Calculated properties

According to r2SCAN, SnSi2O6 in C222, orthorhombic (-1.2% biaxial strain in the (001) plane) has a lattice constant a of 5.126 Å, a lattice constant b of 9.440 Å, a lattice constant c of 5.963 Å, a density of 3.118 g/cm³, a mean distance to the nearest neighbour of 1.643 Å and a shortest distance from O to its first shell of neighbours of 1.604 Å.
At the r2SCAN+D3(BJ) level, TiPt2S2Se4 in P3m1, trigonal (at 1.5 GPa) shows a lattice constant a of 3.610 Å, a lattice constant c of 15.84 Å, a density of 7.595 g/cm³, a mean distance to the nearest neighbour of 2.467 Å, a shortest distance from Se to its first shell of neighbours of 2.476 Å and a longest distance from Se to its first shell of neighbours of 2.582 Å.
According to r2SCAN, B2 WMo has a lattice constant a of 3.163 Å, a density of 14.68 g/cm³, a mean distance to the nearest neighbour of 2.739 Å, a shortest distance from W to its first shell of neighbours of 2.739 Å and a longest distance from W to its first shell of neighbours of 2.739 Å.
At the PBEsol level, Nb2Cr3Fe in R-3m shows a lattice constant a of 4.757 Å, a lattice constant c of 12.12 Å, a density of 8.343 g/cm³ and a mean distance to the nearest neighbour of 2.527 Å.
According to r2SCAN, Al3BNP3 in Cm, monoclinic (+1% biaxial strain in the (010) plane) has a lattice constant a of 11.79 Å, a lattice constant b of 3.484 Å, a lattice constant c of 6.233 Å, a density of 2.608 g/cm³, a mean distance to the nearest neighbour of 1.996 Å and a shortest distance from B to its first shell of neighbours of 1.631 Å.
According to r2SCAN, AgGaSeSO8 in Cm, monoclinic has a lattice constant a of 8.010 Å, a lattice constant b of 5.289 Å, a lattice constant c of 7.250 Å, a density of 4.508 g/cm³ and a mean distance to the nearest neighbour of 1.661 Å.
At the r2SCAN level, BaCa3Mg4P4H4 in I4mm shows a lattice constant a of 5.873 Å, a lattice constant c of 17.36 Å, a density of 2.678 g/cm³ and a mean distance to the nearest neighbour of 2.462 Å.
According to PBEsol, TiCoAg in I4mm, tetragonal (at 7.5 GPa) has a lattice constant a of 3.008 Å, a lattice constant c of 8.937 Å, a density of 8.815 g/cm³, a mean distance to the nearest neighbour of 2.489 Å and a mean distance from the Ag site to its 10 nearest neighbours of 2.730 Å.
Experimentally, SrCuO2 (Cmcm) has a = 3.57, b = 16.32, c = 3.91 Å (300 K, on the paper's own axes) and a density of 5.32 g/cm³ (single crystal, X-ray density). At the r2SCAN level, orthorhombic SrCuO2 shows a lattice constant a of 3.599 Å, a lattice constant b of 16.20 Å, a lattice constant c of 3.930 Å, a density of 5.309 g/cm³, a mean distance to the nearest neighbour of 2.043 Å and a shortest distance from Cu to its first shell of neighbours of 1.893 Å.
According to HSE06, Ca2MgSe3 in Immm, orthorhombic has a lattice constant a of 4.074 Å, a lattice constant b of 5.843 Å, a lattice constant c of 12.25 Å, a density of 3.889 g/cm³ and a mean distance to the nearest neighbour of 2.836 Å.
Experiment gives BiFeO3 (R3c) a = 5.572, c = 13.853 Å (295 K, X-ray powder diffraction) and a density of 8.4 g/cm³. According to PBEsol, alpha-BiFeO3 has a lattice constant a of 5.545 Å, a lattice constant c of 13.63 Å, a density of 8.586 g/cm³ and a mean distance to the nearest neighbour of 2.011 Å.
At the rev-vdW-DF2 level, AsFCl2 in Cm, monoclinic (at 2 GPa) shows a lattice constant a of 5.774 Å, a lattice constant b of 10.23 Å, a lattice constant c of 3.965 Å, a density of 3.111 g/cm³, a mean distance to the nearest neighbour of 2.043 Å and a shortest distance from Cl to its first shell of neighbours of 2.254 Å.
At the r2SCAN level, V2Pt6B in Fm-3m, cubic shows a lattice constant a of 8.059 Å, a density of 16.29 g/cm³ and a mean distance to the nearest neighbour of 2.250 Å.
According to PBE+U, CaFe3O4 in R-3c, rhombohedral has a lattice constant a of 8.213 Å and a lattice constant c of 10.02 Å.
At the r2SCAN level, LaCuGe in P-6m2, hexagonal (-0.75% biaxial strain in the (0001) plane) shows a lattice constant a of 4.207 Å, a lattice constant c of 4.269 Å, a density of 6.980 g/cm³, a mean distance to the nearest neighbour of 2.697 Å, a shortest distance from La to its first shell of neighbours of 3.234 Å and a longest distance from La to its first shell of neighbours of 3.234 Å.
When CH6BF4N3 (R3m) at ambient pressure is measured, a = 7.452, c = 9.105 Å (diffraction). According to HSE06+D3, CH6BF4N3 in R3m (at 2 GPa) has a lattice constant a of 7.286 Å, a lattice constant c of 7.984 Å, a density of 1.993 g/cm³, a mean distance to the nearest neighbour of 1.158 Å, a shortest distance from F to its first shell of neighbours of 1.383 Å and a longest distance from F to its first shell of neighbours of 1.405 Å.
According to r2SCAN, La2Cu3ZnSn4 in P-4m2, tetragonal (+1.5% biaxial strain in the (001) plane) has a lattice constant a of 4.575 Å, a lattice constant c of 10.60 Å, a density of 7.547 g/cm³, a mean distance to the nearest neighbour of 2.770 Å, a shortest distance from Cu to its first shell of neighbours of 2.533 Å and a longest distance from Cu to its first shell of neighbours of 2.686 Å.
According to r2SCAN, Na8Mo2N4SO3 in P1 has a lattice constant a of 6.141 Å, a lattice constant b of 6.161 Å, a lattice constant c of 8.711 Å, a density of 2.942 g/cm³, a mean distance to the nearest neighbour of 2.085 Å and a shortest distance from O to its first shell of neighbours of 1.864 Å.
At the HSE06 level, Ga4AlInN6 in R3, rhombohedral (+1% biaxial strain in the (11-20) plane) shows a lattice constant a of 5.626 Å, a lattice constant c of 15.84 Å, a density of 5.840 g/cm³, a mean distance to the nearest neighbour of 1.943 Å, a shortest distance from Ga to its first shell of neighbours of 1.942 Å and a longest distance from Ga to its first shell of neighbours of 2.006 Å.
At the r2SCAN level, ScGe2 in Cmcm shows a lattice constant a of 3.862 Å, a lattice constant b of 15.09 Å, a lattice constant c of 3.790 Å, a density of 5.719 g/cm³ and a mean distance to the nearest neighbour of 2.679 Å.
At the PBEsol level, KNp2Te6 in Immm (+2% biaxial strain in the (001) plane) shows a lattice constant a of 4.288 Å, a lattice constant b of 6.124 Å, a lattice constant c of 22.54 Å, a density of 7.177 g/cm³, a mean distance to the nearest neighbour of 3.079 Å and a shortest distance from Np to its first shell of neighbours of 3.063 Å.
At the r2SCAN level, PtCu5Al4 in P3m1, trigonal (-2.4% biaxial strain in the (0001) plane) shows a lattice constant a of 2.646 Å, a lattice constant c of 21.61 Å, a density of 7.863 g/cm³, a mean distance to the nearest neighbour of 2.569 Å, a shortest distance from Al to its first shell of neighbours of 2.535 Å and a longest distance from Al to its first shell of neighbours of 2.891 Å.
At the HSE06 level, BaZrPbO5 in C2/c (+0.5% biaxial strain in the (100) plane) shows a lattice constant a of 7.391 Å, a lattice constant b of 10.05 Å, a lattice constant c of 7.913 Å, a density of 6.345 g/cm³, a mean distance to the nearest neighbour of 2.126 Å and a shortest distance from Pb to its first shell of neighbours of 2.043 Å.
According to r2SCAN+rVV10, TaPtSe2Te2 in P-3m1 has a lattice constant a of 3.711 Å, a lattice constant c of 12.35 Å, a density of 8.899 g/cm³ and a mean distance to the nearest neighbour of 2.652 Å.